Calculated properties

CuWS4 (space group P2/c), at 2 GPa by optB88-vdW -> density of states within about 0.4 eV of the Fermi energy 0.490 states/eV per atom
orthorhombic BiInSb2Te6 (space group No. 44), +2.4% shear, axes [001] and [010] by r2SCAN meta-GGA -> mean nearest-neighbor separation 3.093 Å, d_min(In–first shell) 3.162 Å, first-shell In bond distance (max.) 3.218 Å
trigonal Co2Ga2Ge (space group No. 164), under biaxial strain of +1% in the (0001) plane by PET-OMat-S (machine-learned potential) -> volume 14.0 Å³/atom
hexagonal ZrMn6AlIn3Sn2 (space group No. 187), alternating spin-up and spin-down (0001) planes by r2SCAN meta-GGA -> density of states within about 0.4 eV of the Fermi energy 0.759 states/eV per atom, largest atomic spin magnetic moment 2.908 μ_B
V7Rh (space group Im-3m) by PET-OMAD-S (machine-learned potential) -> volume 12.9 Å³/atom
monoclinic AuSi4P2 (space group No. 12) by WC -> density of states within about 0.2 eV of the Fermi energy 0.284 states/eV per atom
Nb3Se4 (space group P63/m) by HSE06 hybrid DFT -> theoretical VBM–CBM gap 0.00 eV [experimental value: band gap = 0 eV (a metal, no gap)]
MgZn5Se2Te4 (space group P3m1), +2.4% biaxial strain in the (0001) plane by DD-RSH-CAM -> theoretical VBM–CBM gap 1.96 eV
orthorhombic TaMnNi5Rh (space group No. 47), under uniaxial strain of +0.8% in the [010] direction by vdW-DF-C09 -> density of states within about 0.2 eV of the Fermi energy 0.807 states/eV per atom, electron spin polarization in an energy window around EF 3.72 %, largest atomic spin magnetic moment 3.293 μ_B
monoclinic C18H8N4O2 (space group No. 12), at p = 2 GPa by HSE06+D3(BJ) -> theoretical VBM–CBM gap 2.63 eV
orthorhombic Be3ZnTe3S (space group No. 44), Cm atomic arrangement with 42% mixed pairs by DFT-LDA (remark: doubtful: it includes the strain energy of another functional's geometry) -> ΔE relative to the R3m configuration 4.946 meV atom⁻¹
trigonal TiWAl10 (space group No. 149) by DFT (PBEsol) -> unit-cell parameter a 4.902 Å, cell parameter along the c axis 8.957 Å, crystal density 4.468 g/cm3, mean nearest-neighbor separation 2.758 Å, d_min(Ti–first shell) 2.790 Å, first-shell Ti bond distance (max.) 2.830 Å
trigonal Ir2Co3Ag (space group No. 156) by PBEsol+SOC -> net spin moment 0.96 Bohr magnetons per atom
orthorhombic IrNi6Cu5 (space group No. 71) by SevenNet-l3i5 (machine-learned potential) -> volume 11.5 Å³/atom
hexagonal CuCNTe (space group No. 186) by DFT-LDA -> lowest Γ-point phonon frequency excluding acoustic modes (imaginary reported as negative) 15.25 cm-1
tetragonal LaPt2Ni (space group No. 123) by r2SCAN meta-GGA -> Debye temperature from elastic wave velocities 246.4 K
rhombohedral Sn3CuAu2 (space group No. 167) by DFT (PBEsol) -> theoretical VBM–CBM gap 0.00 eV
tetragonal Pb3CGe2 (space group No. 115) by DFT (PBEsol) -> density of states within about 0.4 eV of the Fermi energy 0.277 states/eV per atom
cubic BaSrLiRuO6 (space group No. 216) by DFT (PBEsol) -> density of states within about 0.2 eV of the Fermi energy 0.530 states/eV per atom
rhombohedral HgCd3Se2Te2 (space group No. 160) by DFT (PBEsol) -> volume 31.3 Å³/atom
hexagonal Co3Cu (space group No. 187), under biaxial strain of -0.8% in the (0001) plane by DFT (PBEsol) -> relative change in the (0001) interplanar spacing 0.518 %
orthorhombic BaAg2ZnSi (space group No. 44) by HSE06 hybrid DFT -> theoretical VBM–CBM gap 0.00 eV
tetragonal tripotassium hexafluoroaluminate (space group No. 87) by HSE06 hybrid DFT -> volume 15.8 Å³/atom
α-elemental gadolinium by HSE06 hybrid DFT -> density of states within about 0.2 eV of the Fermi energy 0.496 states/eV per atom, electron spin polarization in an energy window around EF 0.50 %, largest atomic spin magnetic moment 7.137 μ_B [experimental value: ordered moment = 6.44 μB (single crystal, for Gd, local 4f moment by spin density integration, below saturation at unstated measurement temperature, excludes conduction electron polarization, polarized neutron diffraction)]